Simulation summary

Q: What does r2SCAN+D3 give for Ti4Ni2O (Fd-3m)?
A: The average volume per atom is 12.6 A^3/atom.
Experiment gives Ti4Ni2O (Fd-3m) a volume of 12.98 Å³/atom (diffraction).